- LuNiZn4 (F-43m): r²SCAN density 9.079 g/cc, mean nearest-neighbour distance 2.653 Å, unit-cell parameter a 7.129 Å, average Ni-site bond length (16 nearest neighbors) 2.987 Å
- Ti-Ni-Rh compound Ti₄NiRh (P4/mmm): r²SCAN mean atomic volume 14.9 Å³ per atom
- HgZn₂SeTe₂ (C222): optB88-vdW density of states N(E) averaged over approximately EF ± 0.2 eV 0.027 states/eV per atom
- MoCoB₂ (molybdenum cobalt boride) (Pnma): r²SCAN density of states N(E) averaged over approximately EF ± 0.4 eV 0.494 states/eV per atom
- CoNi₅S₈ (cobalt nickel sulfide) (F4̄3m): r²SCAN unit-cell parameter a 9.355 Å, density 4.940 g/cc, mean nearest-neighbour distance 2.177 Å
- C₄H₈N₁₀O₈ (P1̄), (010) in-plane biaxial strain of -0.8%: r2SCAN+rVV10 calculated minimum direct band gap 2.892 eV
- NaFeH₃ (sodium iron hydride) (P6₃/mmc), parallel spins: r²SCAN mean atomic volume 10.2 Å³ per atom
- Ba₂PtCoSb₂ (barium platinum cobalt antimonide) (P6̄m2): PBEsol density of states N(E) averaged over approximately EF ± 0.2 eV 1.119 states/eV per atom, spin polarization ratio near the Fermi energy -53.89 %, Voigt–Reuss–Hill shear modulus 24.47 GPa, Young's modulus (Voigt–Reuss–Hill average) 64.45 GPa, elastic constant C11 110.4 GPa, elastic constant C12 69.34 GPa
- Ni₄VSi₃ (nickel vanadium silicide) (Cmm2): WC density of states N(E) averaged over approximately EF ± 0.2 eV 0.733 states/eV per atom
- Fe-Pt-Pd compound Fe₄PtPd (F4̄3m), uniaxial [001] strain of -1%: BEEF-vdW density of states N(E) averaged over approximately EF ± 0.2 eV 0.695 states/eV per atom, spin polarization ratio near the Fermi energy -4.27 %, maximum site-projected spin moment 2.344 μ_B
- LuCuO₃ (lutetium copper oxide) (Pbcm): r²SCAN maximum first-shell Lu–neighbour separation r_max 2.448 Å
- Mn-Co-Al compound MnCo₂Al₃ (P4/mmm): PBEsol shear sound speed (polycrystalline) 4.241 km s⁻¹, θD from the mean sound velocity 617.9 K
- double perovskite Ba₂YSbO₆: HSE06+BSE n(589 nm) with excitonic effects 2.077
- U2RhIn8 (P4/mmm): PBEsol+SOC (remark: not the ground state) density of states N(E) averaged over approximately EF ± 0.4 eV 1.230 states/eV per atom, maximum site-projected spin moment 1.872 μ_B, magnitude of the largest atomic orbital magnetic moment 2.643 μ_B [lab value: ordered moment 1.7 μB (single crystal, for U, single-crystal neutron diffraction)]
- V-Ni compound V₂Ni₃ (Cmcm): r²SCAN compression modulus 216 GPa
- Rb₂CaBr₄ (rubidium calcium bromide) (I4/mmm): HSE06 formation energy from the elements -2.08 eV/atom
- Cr3AgO8 (C2/m): r²SCAN absorption edge at α = 10 μm⁻¹ 1.364 eV, reflectivity at 589 nm 25.91 %, refractive index at 589 nm 2.501, extinction coefficient k at 589 nm 1.115, refractive index at 193 nm 1.596, extinction coefficient k at 193 nm 1.173
- Pd₄In₃Sn₂Sb (palladium indium tin antimonide) (P3m1): SevenNet-l3i5 (machine-learned potential) elastic constant C44 18.08 GPa, Poisson's ratio (Voigt–Reuss–Hill average) 0.420, polycrystalline longitudinal elastic wave velocity vl 3.403 km s⁻¹, shear sound speed (polycrystalline) 1.261 km s⁻¹, θD from the mean sound velocity 152.0 K
- cubic Hf3N4 (I-43d), -1.2% uniaxial strain along [111]: GLLB-SC hole conductivity effective mass (directional harmonic mean) 0.504 mₑ
- Cs₂SH₂Br₄ (I4/mmm): r²SCAN (remark: doubtful: two programs disagree under PBEsol) hole conductivity effective mass (directional harmonic mean) 2.554 mₑ
- AlGa₄NP₄ (P1), (001) in-plane biaxial strain of -0.8%: PBEsol hole conductivity effective mass (directional harmonic mean) 0.316 mₑ, strain energy 1.374 meV per atom, avg. in-plane stress (+ = tension) -1.506 GPa
- TiPtS2Se2 (P-3m1): SCAN+rVV10 mean atomic volume 20.6 Å³ per atom
- Ti-Pd compound Ti₃Pd₅ (P4/mmm): r²SCAN mean atomic volume 15.4 Å³ per atom
- ZrPtAl (P-62m): MS-B86bl (remark: doubtful: the average over energy may be far from the value at the Fermi level itself, and can even change the other way) density of states N(E) averaged over approximately EF ± 0.2 eV 0.641 states/eV per atom
- ordered Mg₀.₂₅Zn₀.₇₅O (Pmc2₁), sheared by +4.5% between the [010] and [001] axes: PBEsol CBM effective mass 0.21 mₑ
- V₂ZnO (vanadium zinc oxide) (Cmcm): PBEsol formation energy from the elements -0.99 eV/atom
- ordered Ta₀.₂Nb₀.₈W (P4/mmm): r²SCAN elastic constant C33 377.1 GPa, elastic constant C44 57.73 GPa, Poisson's ratio (Voigt–Reuss–Hill average) 0.370, polycrystalline longitudinal elastic wave velocity vl 4.837 km s⁻¹, shear sound speed (polycrystalline) 2.199 km s⁻¹, θD from the mean sound velocity 288.1 K
- Cu3Au-type Pt₃Ge: rVV10 formation energy from the elements -0.18 eV/atom
- AgCd₂AlSe₄ (silver cadmium aluminum selenide) (Cm): MN12-SX calculated band gap Eg 1.23 eV
- Ir3Fe (Cmcm), +1% biaxial strain in the (001) plane: PET-OMat-S (machine-learned potential) strain energy 3.983 meV per atom, avg. in-plane stress (+ = tension) 4.428 GPa
- AlB2-type CrB2 (P6/mmm), +3% biaxial strain in the (0001) plane: PBEsol+DMFT calculated band gap Eg 0.00 eV [lab value: unstrained CrB2 (P6/mmm): band gap 0 eV (a metal, no gap)]
- Zr2Ni3 (Cmce): LDA calculated band gap Eg 0.00 eV